When AlNb4C3 MAX phase (+1.5% [1-100] uniaxial strain) is calculated with GGA-PBEsol, the atomic volume is 12.8 A^3/atom.
We ran GGA-PBE on NbCu in R-3m and found that its atomic volume is 15.6 A^3/atom.
When trigonal Cu4In3GaO8 (copper indium gallium oxide) in P-3m1 ((0001)-plane biaxial strain: +0.75%) is calculated with MACE-MPA-0 (machine-learned potential), the atomic volume is 13.8 A^3/atom.
When RuSn2 (I4/mcm) at ambient pressure is measured, the volume is 19.37 Å³/atom (diffraction). We ran r²SCAN on tetragonal RuSn2 intermetallic in I4/mcm (at 5 GPa) and found that its atomic volume is 19.0 A^3/atom.
When monoclinic TiWNi4 intermetallic in C2/m ((010)-plane biaxial strain: -1%) is calculated with GGA-PBE, the atomic volume is 12.3 A^3/atom.
When GaAlN2 in P4/mmm is calculated with SevenNet-0 (machine-learned potential), the atomic volume is 9.0 A^3/atom.
When HfWSe5 in I4mm (at 2 GPa) is calculated with PET-OMat-S (machine-learned potential), the atomic volume is 38.7 A^3/atom.
Experiment gives CuScS2 (P3m1) a volume of 18.40 Å³/atom (diffraction). We ran GGA-PBE on tetragonal CuScS2 (copper scandium sulfide) in I-42d and found that its atomic volume is 21.2 A^3/atom.
When trigonal Mo4S7Se in P3m1 ((0001)-plane biaxial strain: -4.5%) is calculated with SevenNet-l3i5+D3(BJ) (machine-learned potential), the atomic volume is 16.5 A^3/atom.
We ran GGA-PBEsol on orthorhombic TiSnS4 (titanium tin sulfide) in Imma (at 4 GPa) and found that its atomic volume is 19.5 A^3/atom.
We ran GGA-PBEsol on orthorhombic TaW intermetallic in Cmme and found that its atomic volume is 16.6 A^3/atom.
We ran GGA-PBEsol on hexagonal HfMn5O6 (hafnium manganese oxide) in P-6 (remark: not the ground state) and found that its atomic volume is 10.9 A^3/atom.
In the lab, HfN (Fm-3m) shows a volume of 11.53 Å³/atom (diffraction). When hexagonal hafnium nitride (HfN) in P63/mmc is calculated with GGA-PBE, the atomic volume is 11.7 A^3/atom.
We ran GGA-PBE on rhombohedral PbB2GeO6 in R-3 and found that its atomic volume is 11.6 A^3/atom.
We ran GGA-PBEsol on hexagonal Fe6LuGe3Si3 in P-6m2 and found that its atomic volume is 12.7 A^3/atom.
We ran vdW-DF-C09 on NiP2SnSe6 in C2 and found that its atomic volume is 23.8 A^3/atom.